When RhCoIr2 [C2/m] is calculated with SevenNet-l3i5 (machine-learned potential) (remark: not the ground state), the Hill shear modulus is 109.5 GPa, the E<sub>Hill</sub> is 291.9 GPa, the Poisson's ratio (Voigt–Reuss–Hill average) is 0.333, the longitudinal acoustic velocity (polycrystalline average) is 5.135 km s⁻¹, the transverse sound velocity v<sub>t</sub> of the polycrystalline aggregate is 2.571 km s⁻¹ and the Debye temperature from elastic wave velocities is 358.9 K.

When GeMg<sub>4</sub>O<sub>12</sub>SiSn<sub>2</sub> [R3] is calculated with MACE-MPA-0 (machine-learned potential), the Hill shear modulus is 102.2 GPa, the E<sub>Hill</sub> is 258.3 GPa, the C<sub>11</sub> is 330.7 GPa, the C<sub>12</sub> is 120.2 GPa, the C<sub>13</sub> is 109.3 GPa and the C<sub>33</sub> is 300.7 GPa.

We ran PET-MAD-S 1.6 (machine-learned potential) on BaBi<sub>2</sub>CaGa<sub>2</sub> [P2/m] and found that its Hill shear modulus is 16.62 GPa and its E<sub>Hill</sub> is 42.80 GPa.

We ran PET-OMat-S (machine-learned potential) on Nb<sub>3</sub>W [P4/mmm] and found that its Hill shear modulus is 20.50 GPa, its E<sub>Hill</sub> is 59.44 GPa, its C<sub>11</sub> is 223.9 GPa, its C<sub>12</sub> is 204.4 GPa, its C<sub>13</sub> is 162.6 GPa and its C<sub>33</sub> is 265.8 GPa.

When GeO<sub>8</sub>Si<sub>2</sub>Sn [P2/m] is calculated with rigid-ion Morse (force field), the Hill shear modulus is 125.5 GPa, the E<sub>Hill</sub> is 326.7 GPa, the highest Γ-point phonon frequency of the simulation cell is 997.2 1/cm and the E − E(Pmmm ordering) is 1.247 meV/atom.

When Hg<sub>6</sub>Se<sub>5</sub>Te [P3m1] is calculated with SevenNet-0 (machine-learned potential), the Hill shear modulus is 7.80 GPa, the E<sub>Hill</sub> is 21.96 GPa, the C<sub>11</sub> is 49.38 GPa, the C<sub>12</sub> is 37.15 GPa, the C<sub>13</sub> is 31.88 GPa and the C<sub>33</sub> is 59.92 GPa.

When Ga<sub>3</sub>InSe<sub>4</sub> [P3m1] is calculated with SevenNet-l3i5+D3(BJ) (machine-learned potential), the Hill shear modulus is 13.05 GPa, the E<sub>Hill</sub> is 34.32 GPa, the C<sub>11</sub> is 72.26 GPa, the C<sub>12</sub> is 33.73 GPa, the C<sub>13</sub> is 10.95 GPa and the C<sub>33</sub> is 41.88 GPa.

We ran DFT-PBE on pyrochlore Lu<sub>2</sub>O<sub>7</sub>Zr<sub>2</sub> [Fd-3m] and found that its Hill shear modulus is 88.57 GPa, its E<sub>Hill</sub> is 225.9 GPa, its C<sub>11</sub> is 308.1 GPa, its C<sub>12</sub> is 97.10 GPa and its C<sub>44</sub> is 78.78 GPa.

When N<sub>2</sub>NbTa [P-6] is calculated with PET-OMat-S (machine-learned potential), the Hill shear modulus is 169.6 GPa, the E<sub>Hill</sub> is 429.4 GPa, the C<sub>11</sub> is 503.2 GPa, the C<sub>12</sub> is 215.4 GPa, the C<sub>13</sub> is 173.1 GPa and the C<sub>33</sub> is 627.9 GPa.

When gallium phosphide [P6<sub>3</sub>mc] (on the lattice of InP) is calculated with PET-OMat-S (machine-learned potential), the Hill shear modulus is 33.87 GPa, the E<sub>Hill</sub> is 62.44 GPa, the C<sub>11</sub> is 64.51 GPa, the C<sub>12</sub> is -2.74 GPa, the C<sub>13</sub> is -7.77 GPa and the C<sub>33</sub> is 69.56 GPa. As measured, unstrained GaP (F-43m) has a shear modulus of 55.3 GPa (isotropic average of measured elastic constants) and a Young's modulus of 142 GPa.

When CNVZr [P4/mmm] (on the lattice of ZrNbCN) is calculated with MACE-MPA-0 (machine-learned potential), the Hill shear modulus is 126.4 GPa, the E<sub>Hill</sub> is 305.5 GPa, the C<sub>11</sub> is 376.5 GPa, the C<sub>12</sub> is 103.5 GPa, the C<sub>13</sub> is 77.65 GPa and the C<sub>33</sub> is 311.1 GPa.

When O<sub>10</sub>Sn<sub>3</sub>Ti<sub>2</sub> [P4<sub>2</sub>/mnm] is calculated with rigid-ion Morse (force field), the Hill shear modulus is 122.7 GPa, the E<sub>Hill</sub> is 310.1 GPa, the E − E(Cmm2 ordering) is -2.071 meV/atom, the Poisson's ratio (Voigt–Reuss–Hill average) is 0.264, the longitudinal acoustic velocity (polycrystalline average) is 8.005 km s⁻¹ and the transverse sound velocity v<sub>t</sub> of the polycrystalline aggregate is 4.533 km s⁻¹.

When Ag<sub>4</sub>AlSr<sub>5</sub> [P4/mmm] is calculated with SevenNet-l3i5 (machine-learned potential), the Hill shear modulus is 13.44 GPa, the E<sub>Hill</sub> is 34.03 GPa, the C<sub>11</sub> is 42.17 GPa, the C<sub>12</sub> is 13.80 GPa, the C<sub>13</sub> is 15.69 GPa and the C<sub>33</sub> is 44.13 GPa.

When HfSiO4 [F-43m] is calculated with DFT-PBEsol, the Hill shear modulus is 22.20 GPa, the E<sub>Hill</sub> is 62.49 GPa, the C<sub>11</sub> is 132.4 GPa, the C<sub>12</sub> is 103.0 GPa and the C<sub>44</sub> is 29.24 GPa. When HfSiO4 (I41/amd) is measured, the Young's modulus is 297 GPa (powder, nanoindentation).

When HfN<sub>2</sub>VW<sub>2</sub> [P4mm] is calculated with SevenNet-0 (machine-learned potential), the Hill shear modulus is 92.53 GPa, the E<sub>Hill</sub> is 251.4 GPa, the C<sub>11</sub> is 394.0 GPa, the C<sub>12</sub> is 274.8 GPa, the C<sub>13</sub> is 206.6 GPa and the C<sub>33</sub> is 506.9 GPa.

When C<sub>5</sub>Si<sub>3</sub>Zr<sub>2</sub> [P3m1] is calculated with PET-OMat-S (machine-learned potential), the Hill shear modulus is 49.88 GPa, the E<sub>Hill</sub> is 135.8 GPa, the C<sub>11</sub> is 305.2 GPa, the C<sub>12</sub> is 82.14 GPa, the C<sub>13</sub> is 82.85 GPa and the C<sub>33</sub> is 365.6 GPa.

We ran DFT-PBE on LaO<sub>7</sub>ScSi<sub>2</sub> [C2] and found that its Hill shear modulus is 55.53 GPa, its E<sub>Hill</sub> is 146.1 GPa, its Poisson's ratio (Voigt–Reuss–Hill average) is 0.316, its longitudinal acoustic velocity (polycrystalline average) is 7.118 km s⁻¹ and its transverse sound velocity v<sub>t</sub> of the polycrystalline aggregate is 3.695 km s⁻¹.

When rock-salt GaN [Fm-3m] is calculated with LAK, the Hill shear modulus is 115.2 GPa, the E<sub>Hill</sub> is 286.0 GPa, the C<sub>11</sub> is 279.6 GPa, the C<sub>12</sub> is 136.9 GPa and the C<sub>44</sub> is 158.7 GPa. In experiments on GaN (P63mc), the shear modulus is 120 GPa (isotropic average) and the Young's modulus is 308 GPa (single crystal).

We ran SevenNet-0 (machine-learned potential) on GaInNSb [Pmm2] (remark: doubtful: it relaxed to a cell whose proportions differ from the given one's by over 8%) and found that its Hill shear modulus is 6.93 GPa, its E<sub>Hill</sub> is 19.47 GPa, its Poisson's ratio (Voigt–Reuss–Hill average) is 0.405, its longitudinal acoustic velocity (polycrystalline average) is 2.714 km s⁻¹, its transverse sound velocity v<sub>t</sub> of the polycrystalline aggregate is 1.086 km s⁻¹ and its Debye temperature from elastic wave velocities is 129.5 K.

When O<sub>5</sub>TiW [Pmm2] is calculated with SevenNet-0 (machine-learned potential), the Hill shear modulus is 60.93 GPa and the E<sub>Hill</sub> is 161.1 GPa.

We ran PET-OMat-S+D3(BJ) (machine-learned potential) on AsGa<sub>2</sub>P [Cm] (on the lattice of In2PAs) and found that its Hill shear modulus is 32.61 GPa, its E<sub>Hill</sub> is 62.98 GPa, its Poisson's ratio (Voigt–Reuss–Hill average) is -0.034, its longitudinal acoustic velocity (polycrystalline average) is 4.093 km s⁻¹, its transverse sound velocity v<sub>t</sub> of the polycrystalline aggregate is 2.941 km s⁻¹ and its Debye temperature from elastic wave velocities is 315.6 K.

When AlBGaN<sub>3</sub> [C222<sub>1</sub>] is calculated with MACE-MPA-0 (machine-learned potential), the Hill shear modulus is 129.0 GPa, the E<sub>Hill</sub> is 320.2 GPa, the Poisson's ratio (Voigt–Reuss–Hill average) is 0.241, the Vickers hardness H<sub>V</sub> from an empirical formula is 19.48 GPa, the longitudinal acoustic velocity (polycrystalline average) is 9.128 km s⁻¹ and the transverse sound velocity v<sub>t</sub> of the polycrystalline aggregate is 5.329 km s⁻¹.

When CaCd<sub>2</sub>P<sub>2</sub> [P-3m1] is calculated with PET-MAD-S 1.6 (machine-learned potential), the Hill shear modulus is 34.75 GPa, the E<sub>Hill</sub> is 87.06 GPa, the C<sub>11</sub> is 115.9 GPa, the C<sub>12</sub> is 39.69 GPa, the C<sub>13</sub> is 31.34 GPa and the C<sub>33</sub> is 95.40 GPa.

We ran SevenNet-l3i5 (machine-learned potential) on Pb2GeSiO8 [C2/m] and found that its Hill shear modulus is 76.40 GPa, its E<sub>Hill</sub> is 195.4 GPa, its Poisson's ratio (Voigt–Reuss–Hill average) is 0.279, its longitudinal acoustic velocity (polycrystalline average) is 5.706 km s⁻¹, its transverse sound velocity v<sub>t</sub> of the polycrystalline aggregate is 3.159 km s⁻¹ and its Debye temperature from elastic wave velocities is 462.5 K.

When AgCuGeTe<sub>3</sub> [Cm] is calculated with SevenNet-l3i5 (machine-learned potential), the Hill shear modulus is 12.27 GPa and the E<sub>Hill</sub> is 33.59 GPa.

We ran PET-OMAD-S (machine-learned potential) on C<sub>8</sub>GeSi<sub>7</sub> [Pm] and found that its Hill shear modulus is 171.2 GPa, its E<sub>Hill</sub> is 403.3 GPa, its Poisson's ratio (Voigt–Reuss–Hill average) is 0.178, its Vickers hardness H<sub>V</sub> from an empirical formula is 25.84 GPa, its longitudinal acoustic velocity (polycrystalline average) is 11.02 km s⁻¹ and its transverse sound velocity v<sub>t</sub> of the polycrystalline aggregate is 6.897 km s⁻¹.

When GeO<sub>7</sub>SiY<sub>2</sub> [Cm] (on the lattice of La2GeSiO7) is calculated with DFT-PBE, the Hill shear modulus is 42.22 GPa and the E<sub>Hill</sub> is 105.8 GPa.

We ran DFT-r2SCAN on zinc-blende boron phosphide [F-43m] and found that its Hill shear modulus is 173.4 GPa, its E<sub>Hill</sub> is 388.1 GPa, its C<sub>11</sub> is 361.2 GPa, its C<sub>12</sub> is 73.99 GPa and its C<sub>44</sub> is 196.8 GPa. As measured, it has a shear modulus of 136 GPa, a Young's modulus of 324 GPa, a C11 of 315 GPa (cubic, single crystal, 298 K), a C12 of 100 GPa (293 K) and a C44 of 190 GPa (single crystal, picosecond interferometry at room temperature).

When Cu5CoSn2 [Pmm2] is calculated with MACE-MPA-0 (machine-learned potential), the Hill shear modulus is 39.31 GPa and the E<sub>Hill</sub> is 106.0 GPa.

When Ta4Ag [I4/mmm] is calculated with SevenNet-l3i5 (machine-learned potential) (remark: doubtful: it relaxed to a cell whose proportions differ from the given one's by over 8%), the Hill shear modulus is 29.91 GPa, the E<sub>Hill</sub> is 85.45 GPa, the C<sub>11</sub> is 219.4 GPa, the C<sub>12</sub> is 180.9 GPa, the C<sub>13</sub> is 196.0 GPa and the C<sub>33</sub> is 211.9 GPa.

We ran MACE-MPA-0 (machine-learned potential) on S<sub>4</sub>Se<sub>3</sub>Zn<sub>7</sub> [R3m] and found that its Hill shear modulus is 29.03 GPa, its E<sub>Hill</sub> is 75.56 GPa, its C<sub>11</sub> is 109.8 GPa, its C<sub>12</sub> is 43.29 GPa, its C<sub>13</sub> is 35.57 GPa and its C<sub>33</sub> is 122.7 GPa.

We ran revPBE+D3(BJ) on In<sub>3</sub>P<sub>2</sub>Sb [P3m1] (remark: doubtful) and found that its Hill shear modulus is 21.99 GPa, its E<sub>Hill</sub> is 58.34 GPa, its C<sub>11</sub> is 88.00 GPa, its C<sub>12</sub> is 45.81 GPa, its C<sub>13</sub> is 33.01 GPa and its C<sub>33</sub> is 103.9 GPa.